Compound	Symmetry	lab value	Functional	Remark	Highest optical phonon frequency at Γ [cm⁻¹]
Ga₅N₄P	Imm2	-	PBEsol	without LO-TO splitting	648
AgSO4	I-4	AgSO4 (beta, monoclinic CuSO4-related, P21/c): highest zone-centre phonon = 1184 cm⁻¹ (powder, Raman spectroscopy)	r2SCAN	without LO-TO splitting	1037